According to r2SCAN meta-GGA, HfTi3C4 (C2/m) has an a of 10.35 angstrom, a b-axis length of 3.126 angstrom, a cell length c of 5.412 angstrom, a density of 7.129 g/cm^3, an average nearest-neighbor distance ⟨d<sub>NN</sub>⟩ of 2.174 angstrom and a β angle of the conventional unit cell of 100.0 °. According to DFT (PBEsol), monoclinic Ge1 O8 Sn3 (C2/m) (-1.5% biaxial strain in the (001) plane) has an a of 9.172 angstrom, a b-axis length of 6.183 angstrom, a cell length c of 4.799 angstrom, a density of 6.793 g/cm^3, an average nearest-neighbor distance ⟨d<sub>NN</sub>⟩ of 1.960 angstrom and a shortest bond length from Sn to its first coordination sphere of 2.020 angstrom. At the DFT (PBEsol) level, IrCo2 (P-3m1) (-2.4% uniaxial strain along [0001]) (remark: not the ground state) shows an a of 2.609 angstrom, a cell length c of 5.986 angstrom, a density of 14.60 g/cm^3, an average nearest-neighbor distance ⟨d<sub>NN</sub>⟩ of 2.440 angstrom, a shortest bond length from Ir to its first coordination sphere of 2.562 angstrom and a largest Ir–ligand distance in the first coordination shell of 2.609 angstrom. At the PBE+U level, GdNiP (P63/mmc) shows an a of 3.904 angstrom and a cell length c of 7.921 angstrom. At the DFT (PBEsol) level, orthorhombic In2 La1 Ni1 (Cmmm) shows an a of 4.504 angstrom, a b-axis length of 18.61 angstrom, a cell length c of 4.390 angstrom, a density of 7.712 g/cm^3, an average nearest-neighbor distance ⟨d<sub>NN</sub>⟩ of 2.742 angstrom and a shortest bond length from In to its first coordination sphere of 2.502 angstrom. According to PBE+D3(BJ), trigonal Mo1 Re1 S3 Se1 (P3m1) has an a of 3.204 angstrom, a cell length c of 12.00 angstrom, a density of 7.119 g/cm^3 and an average nearest-neighbor distance ⟨d<sub>NN</sub>⟩ of 2.417 angstrom. According to PBE+U, rhombohedral Cs2 F6 Tl1 V1 (R-3m) has an a of 6.640 angstrom and a cell length c of 16.38 angstrom. According to DFT (PBE), wurtzite CuCl (P63mc) (-1% uniaxial strain along [1-100]) has an a of 3.807 angstrom, a cell length c of 6.355 angstrom, a density of 4.091 g/cm^3, an average nearest-neighbor distance ⟨d<sub>NN</sub>⟩ of 2.337 angstrom, a shortest bond length from Cu to its first coordination sphere of 2.337 angstrom and a largest Cu–ligand distance in the first coordination shell of 2.365 angstrom. As measured, unstrained CuCl (nantokite, F-43m) has a density of 4.136 g/cm³ (synthetic). As measured, unstrained CuCl (wurtzite, P63mc) has a = 3.91, c = 6.42 Å (298 K). According to DFT (PBE), rhombohedral Co3 Ge1 Pd1 Si3 (R3) (-1.2% uniaxial strain along [0001]) has an a of 6.474 angstrom, a cell length c of 7.991 angstrom, a density of 7.558 g/cm^3, an average nearest-neighbor distance ⟨d<sub>NN</sub>⟩ of 2.361 angstrom, a shortest bond length from Si to its first coordination sphere of 2.342 angstrom and a largest Si–ligand distance in the first coordination shell of 2.985 angstrom. At the DFT (PBEsol) level, IrMoO5 (Amm2) (-0.8% biaxial strain in the (001) plane) shows an a of 3.725 angstrom, a b-axis length of 3.873 angstrom, a cell length c of 12.38 angstrom, a density of 6.844 g/cm^3, an average nearest-neighbor distance ⟨d<sub>NN</sub>⟩ of 1.873 angstrom and a shortest bond length from Ir to its first coordination sphere of 1.862 angstrom. According to DFT (PBEsol), orthorhombic Fe2 Mn1 (Fmmm) (-4.5% biaxial strain in the (001) plane) has an a of 2.636 angstrom, a b-axis length of 3.735 angstrom, a cell length c of 12.26 angstrom, a density of 9.165 g/cm^3, an average nearest-neighbor distance ⟨d<sub>NN</sub>⟩ of 2.286 angstrom and a shortest bond length from Mn to its first coordination sphere of 2.286 angstrom. According to DFT (PBE), SnGeHf2O8 (Cmm2) (at 8 GPa) has an a of 6.635 angstrom, a b-axis length of 6.648 angstrom, a cell length c of 6.293 angstrom, a density of 8.092 g/cm^3, an average nearest-neighbor distance ⟨d<sub>NN</sub>⟩ of 1.977 angstrom and a shortest bond length from Ge to its first coordination sphere of 1.916 angstrom. According to PBE+U, orthorhombic Co1 Mn2 O5 (Amm2) has an a of 9.745 angstrom, a b-axis length of 3.832 angstrom and a cell length c of 9.607 angstrom. According to DFT (PBE), tetragonal Ag1 Br1 Cl3 Li3 (I4mm) has an a of 5.171 angstrom, a cell length c of 12.23 angstrom, a density of 3.199 g/cm^3, an average nearest-neighbor distance ⟨d<sub>NN</sub>⟩ of 2.517 angstrom and a shortest bond length from Cl to its first coordination sphere of 2.399 angstrom. At the DFT (PBE) level, tetragonal Bi1 Na1 S1 Se1 (I4<sub>1</sub>md) (-1.5% biaxial strain in the (110) plane) shows an a of 5.810 angstrom, a cell length c of 11.88 angstrom, a density of 5.686 g/cm^3, an average nearest-neighbor distance ⟨d<sub>NN</sub>⟩ of 2.848 angstrom, a shortest bond length from S to its first coordination sphere of 2.790 angstrom and a largest S–ligand distance in the first coordination shell of 2.980 angstrom. According to DFT-LDA, Be2SnSiN4 (I-4) has an a of 4.211 angstrom, a cell length c of 8.466 angstrom, a density of 4.886 g/cm^3 and an average nearest-neighbor distance ⟨d<sub>NN</sub>⟩ of 1.796 angstrom. According to DFT (PBEsol), rhombohedral Al1 In1 O3 (R32) (+2.25% uniaxial strain along [0001]) has an a of 5.166 angstrom, a cell length c of 13.91 angstrom, a density of 5.880 g/cm^3, an average nearest-neighbor distance ⟨d<sub>NN</sub>⟩ of 1.981 angstrom, a shortest bond length from Al to its first coordination sphere of 1.930 angstrom and a largest Al–ligand distance in the first coordination shell of 1.996 angstrom. According to DFT (PBEsol), orthorhombic Ge2 Ti1 Zr1 (Pmma) (-2% biaxial strain in the (001) plane) has an a of 7.437 angstrom, a b-axis length of 3.745 angstrom, a cell length c of 4.840 angstrom, a density of 7.005 g/cm^3, an average nearest-neighbor distance ⟨d<sub>NN</sub>⟩ of 2.643 angstrom and a shortest bond length from Ti to its first coordination sphere of 2.643 angstrom. According to r2SCAN meta-GGA, monoclinic Ag1 Al3 Cu2 (P2/m) has an a of 4.491 angstrom, a b-axis length of 2.820 angstrom, a cell length c of 6.754 angstrom, a density of 6.131 g/cm^3, an average nearest-neighbor distance ⟨d<sub>NN</sub>⟩ of 2.610 angstrom and a β angle of the conventional unit cell of 90.14 °. According to PBE+U, orthorhombic Co2 Cs2 O7 P2 (Imm2) has an a of 5.828 angstrom, a b-axis length of 9.454 angstrom and a cell length c of 8.427 angstrom. At the DFT (PBE) level, monoclinic Cr<sub>3</sub>Se<sub>4</sub> shows an a of 13.33 angstrom, a b-axis length of 3.673 angstrom, a cell length c of 6.432 angstrom, a density of 5.596 g/cm^3, an average nearest-neighbor distance ⟨d<sub>NN</sub>⟩ of 2.548 angstrom and a β angle of the conventional unit cell of 117.2 °. Measurements on it find b = 3.607 Å (diffraction, on the paper's own axes) and a density of 5.818 g/cm³ (monoclinic, NiAs-related, X-ray density, X-ray diffraction). At the DFT (PBEsol) level, HfPtSi (Pnma) (+3.6% biaxial strain in the (001) plane) shows an a of 6.760 angstrom, a b-axis length of 4.004 angstrom, a cell length c of 7.315 angstrom, a density of 13.47 g/cm^3, an average nearest-neighbor distance ⟨d<sub>NN</sub>⟩ of 2.546 angstrom and a shortest bond length from Hf to its first coordination sphere of 2.734 angstrom. In experiments on HfPtSi (Pnma), a = 6.549, b = 3.883, c = 7.506 Å (diffraction, on the paper's own axes). At the DFT (PBE) level, wurtzite InP (P63mc) (at 1 GPa) shows an a of 4.184 angstrom, a cell length c of 6.866 angstrom, a density of 4.653 g/cm^3, an average nearest-neighbor distance ⟨d<sub>NN</sub>⟩ of 2.564 angstrom, a shortest bond length from In to its first coordination sphere of 2.564 angstrom and a largest In–ligand distance in the first coordination shell of 2.572 angstrom. Experimentally, InP (P63mc) has a = 4.142, c = 6.801 Å (nanostructure, X-ray diffraction). Experimentally, InP (cubic -43m, F-43m) at ambient pressure has a density of 4787 kg/m³, or 4.787 g/cm³. According to DFT (PBEsol), K3B2Nb3O12 (P31m) (+1.6% biaxial strain in the (0001) plane) has an a of 8.945 angstrom, a cell length c of 3.870 angstrom, a density of 3.775 g/cm^3, an average nearest-neighbor distance ⟨d<sub>NN</sub>⟩ of 1.854 angstrom, a shortest bond length from K to its first coordination sphere of 2.835 angstrom and a largest K–ligand distance in the first coordination shell of 3.337 angstrom. Measurements on unstrained K3B2Nb3O12 (P31m) find a = 8.753, c = 3.966 Å (diffraction).